Sn3SiC4 in P-43m, +0.8% biaxial strain in the (001) plane / LAK / mean atomic volume: 15 A^3/atom
M-YTaO4 in C2/c / PBEsol / mean atomic volume: 12 A^3/atom [observed: YTaO4 (P2/c): volume = 12.21 Å³/atom (diffraction)]
hcp Ag in P63/mmc / PBE / mean atomic volume: 18 A^3/atom [observed: volume = 17.81 Å³/atom (diffraction)]
Li7TaO6 in R3, +1.5% uniaxial strain along [0001] / LDA / mean atomic volume: 9 A^3/atom
HgZn3Te4 (mercury zinc telluride) in P3m1, #156, (11-20) biaxial strain, ε = +3% / r2SCAN / mean atomic volume: 31 A^3/atom
Ca2ZrTiO6 (calcium zirconium titanium oxide) in P4/mmm, #123 / SevenNet-l3i5 (machine-learned potential) / mean atomic volume: 13 A^3/atom
TiVO4 (titanium vanadium oxide) in Pc, #7 / PBEsol / mean atomic volume: 10 A^3/atom
ZrTiSi2 (zirconium titanium silicide) in P-6m2, #187 / PBE / mean atomic volume: 18 A^3/atom
NiAs-type BiPt / PBEsol / mean atomic volume: 23 A^3/atom [observed: volume = 22.13 Å³/atom (diffraction)]
Pb3Zr2TiO9 (lead zirconium titanium oxide) in Cm, #8, +2.25% [001] uniaxial strain / CHGNet 0.3.0+D3(BJ) (machine-learned potential) / mean atomic volume: 14 A^3/atom
sphalerite-type CdSe, (111) biaxial strain, ε = +0.75% / PBEsol / mean atomic volume: 28 A^3/atom [observed: unstrained CdSe (P63mc): volume = 28.05 Å³/atom (diffraction)]
IrPb in P6/mmm / PBEsol / mean atomic volume: 21 A^3/atom [observed: IrPb (P63/mmc): volume = 19.21 Å³/atom (diffraction)]